Computed values

TiCu₂Co₂ intermetallic (space group I4/mmm)
functional: r²SCAN
volume: 12.3 Å³ per atom

magnesium acetylide (space group P4₂/mnm), +1.6% biaxial strain in the (110) plane, other dimensions held
functional: HSE
calculated smallest direct gap: 4.134 eV

lanthanum fluoride selenide (space group P6̄m2)
functional: RPA@r²SCAN
formation energy: -3.19 eV per atom

Ta₂GaC (tantalum gallium carbide) (space group R3m)
functional: GGA-PBEsol
density of states within about 0.2 eV of the Fermi level: 0.346 states/eV per atom
mean Fermi velocity: 5.436 10⁵ m/s
shear modulus (Hill average): 127.0 GPa
Young's modulus (Hill average): 317.5 GPa
elastic constant C11: 373.9 GPa
elastic constant C12: 114.2 GPa

YAgSe₂ (yttrium silver selenide) (space group P3̄m1)
functional: PET-OMAD-S+D3(BJ) (machine-learned potential)
shear modulus (Hill average): 26.07 GPa
Young's modulus (Hill average): 69.53 GPa
elastic constant C11: 105.2 GPa
elastic constant C12: 49.55 GPa
elastic constant C13: 50.50 GPa
elastic constant C33: 116.6 GPa

NaBi₂TaO₆ (sodium bismuth tantalum oxide) (space group R3)
functional: mBEEF
remark: doubtful: it includes the strain energy of another functional's geometry
formation energy: -2.03 eV per atom

Pt3In (space group P63/mmc)
functional: PET-MAD-S 1.6 (machine-learned potential)
volume: 16.3 Å³ per atom
lab value: Pt3In (Pm-3m): volume = 15.86 Å³/atom (diffraction)

Y₃Sc₂Al₂N₇ (yttrium scandium aluminum nitride) (space group I4/mmm)
functional: HSE
calculated smallest direct gap: 1.132 eV

Ba₂Sr₂As₂O (space group I4/mmm)
functional: MACE-MPA-0 (machine-learned potential)
formation energy: -1.66 eV per atom

ordered HgSn₀.₅Ge₀.₅As₂ (space group I4̄2m)
functional: r²SCAN
lattice constant a: 5.927 Å
lattice constant c: 12.29 Å
density: 6.862 g/cm³
mean distance to the nearest neighbour: 2.539 Å

Zr₃W₂AlC₂ (zirconium tungsten aluminum carbide) (space group P3m1)
functional: OFR2
density of states within about 0.2 eV of the Fermi level: 0.736 states/eV per atom

Na4GaBr5 (space group I4/m)
functional: GGA-PBEsol
calculated band gap: 2.79 eV

Ga₃SbN₂ (space group Cmc2₁)
functional: TASK
calculated band gap: 1.34 eV

Cs₂KMoF₆ (cesium potassium molybdenum fluoride) (space group Fm3̄m)
functional: HSE
lattice constant a: 9.281 Å
density: 4.278 g/cm³
mean distance to the nearest neighbour: 2.355 Å
lab value: a = 9.21 Å (powder, X-ray diffraction), density = 4.32 g/cm³ (elpasolite, powder)

dicobalt boride (space group I4/mcm), at 8 GPa
functional: HSE
net magnetic moment: 0.97 μB per atom
lab value: Co2B (Al2Cu type, I4/mcm) at ambient pressure: saturation moment per atom = 0.507 μB (bulk magnetic measurements)

In₂GaBSbP₃ (space group Pmm2)
functional: GGA-PBEsol
remark: doubtful: the gap is so narrow that the bands may be inverted
hole mass (harmonic mean over directions): 0.133 m_e